Computed values

compound; space group; system; method; remark; result; experiment
TlAgMn3Te4; Ima2; -; r2SCAN+rVV10; -; "shear modulus 7 GPa; E 19 GPa"; -
AgAsSr(101̄2) slab; P6₃/mmc; -; r2SCAN+rVV10; -; VBM depth below vacuum 3.40 eV; -
BiCoSe(211) slab; P2₁3; no spin; r2SCAN+rVV10; may be polar; specific surface energy 1.08 J/m^2; -
ordered Hg₀.₃₇₅Zn₀.₆₂₅Se; Pm; -; HSE06; -; theoretical band gap 1.21 eV; -
CaGePt; P2₁3; -; r2SCAN; -; mean atomic volume 22.4 Å3/atom; CaGePt (Pnma): volume = 19.59 Å³/atom (diffraction)
AgNbO3; Pbcm; -; r2SCAN; -; "shear modulus 49 GPa; E 133 GPa"; -
Hf₂O₉Ta₂; Amm2; temperature: 300, grain: 20; Boltzmann equation in the hybrid HSE06; -; "HSE06-BTE ⟨κl⟩ at room temperature 10.73 W m⁻¹ K⁻¹; LTC in the most thermally resistive direction at room temperature from the phonon Boltzmann equation at the HSE06 level 4.75 W m⁻¹ K⁻¹; κL,max/κL,min at room temperature (HSE06, BTE) 3.24; average phonon linewidth-to-frequency ratio at room temperature from the Boltzmann transport equation with HSE06 1.80 %; coherence (tunnelling) conductivity normalised to total κL at room temperature (HSE06 + BTE) 4.00 %; average lattice thermal conductivity at room temperature for a grain size of 20 nm (HSE06) 5.4 W m⁻¹ K⁻¹"; -
S₅V₂(101̄) slab; P1; -; r2SCAN; -; specific surface energy 0.21 J/m^2; -
Nb₃Ru₂Tc₂Zn₂; I4/mmm; spin-orbit: if heavy; r2SCAN; -; r2SCAN square-wire resistivity ρ (w = 8 nm, T = 300 K, any SOC correction included) 36.5 μΩ·cm; -
V5P9; Cm; -; HSE06; -; theoretical band gap 0.00 eV; -
KSrBi; Pnma; -; r2SCAN, quasi-harmonic to first order; -; "mean linear thermal expansion coefficient at room temperature from r2SCAN 21.0 ppm/°C; r2SCAN Grüneisen parameter γ at room temperature 1.18; αV BT (300 K, r²SCAN) 1.14 MPa/K"; -
O₄RhV; Pnc2; gap: G0W0, wavelength: 365, period: 100, width: 30, height: 150; Meep, on r2SCAN+U with the gap of G0W0@r2SCAN; -; "extinction ratio of the wire-grid polariser at a wavelength of 365 nm 13.5 dB; transmittance of the wire-grid polariser at a wavelength of 365 nm 72 %"; -